{"compound": "InTe", "space_group": "P-3m1", "method": "HSE06+D3", "average volume per atom [Å^3/atom]": 36.2, "observed": "InTe (Fm-3m): volume 29.22 Å³/atom (diffraction)"}
{"compound": "CaCuO2", "space_group": "P4/mmm", "system": "+2% biaxial strain in the (100) plane", "method": "DFT-PBEsol", "average volume per atom [Å^3/atom]": 11.9}
{"compound": "InGa4As2Sb3", "space_group": "Imm2", "system": "+1% biaxial strain in the (001) plane", "method": "DFT-r2SCAN", "average volume per atom [Å^3/atom]": 27.8}
{"compound": "Al4In2AgLi5Se12", "space_group": "I-4", "method": "DFT-PBEsol", "average volume per atom [Å^3/atom]": 24.0}
{"compound": "RhRuLa", "space_group": "Imma", "method": "HISS", "average volume per atom [Å^3/atom]": 18.7}
{"compound": "Zr2VC3", "space_group": "P4/mmm", "method": "DFT-r2SCAN", "average volume per atom [Å^3/atom]": 11.8}
{"compound": "SnGdN", "space_group": "P4/nmm", "system": "pressure: 1 GPa", "method": "DFT-r2SCAN", "average volume per atom [Å^3/atom]": 21.9}
{"compound": "TiZr2S3H3Cl3", "space_group": "Cm", "method": "MACE-MPA-0+D3(BJ) (machine-learned potential)", "average volume per atom [Å^3/atom]": 17.3}
{"compound": "N", "space_group": "P6_3/mmc", "system": "uniaxial strain ε = +3% along [11-20]", "method": "r2SCAN+rVV10", "average volume per atom [Å^3/atom]": 19.3}
{"compound": "Al4InAsSb4", "space_group": "R3m", "system": "uniaxial strain ε = +0.75% along [11-20]", "method": "CHGNet 0.3.0 (machine-learned potential)", "average volume per atom [Å^3/atom]": 29.5}
{"compound": "Ag2SrBaP2", "space_group": "P-3m1", "method": "PET-MAD-S 1.6 (machine-learned potential)", "average volume per atom [Å^3/atom]": 24.7}
{"compound": "Ti3ZrTa4Si4", "space_group": "C2/m", "method": "PET-OMat-S (machine-learned potential)", "average volume per atom [Å^3/atom]": 16.2}
{"compound": "Na2CaS2", "space_group": "P-3m1", "method": "r2SCAN+D3(BJ)", "average volume per atom [Å^3/atom]": 22.1}
{"compound": "Zr2Sb2S", "space_group": "I4/mmm", "method": "rSCAN", "average volume per atom [Å^3/atom]": 37.7}
{"compound": "Al2GaBP4", "space_group": "Pm", "method": "GFN1-xTB (tight binding)", "average volume per atom [Å^3/atom]": 19.2}
{"compound": "Zn2BaO3", "space_group": "Immm", "method": "DFT-PBEsol", "average volume per atom [Å^3/atom]": 13.1}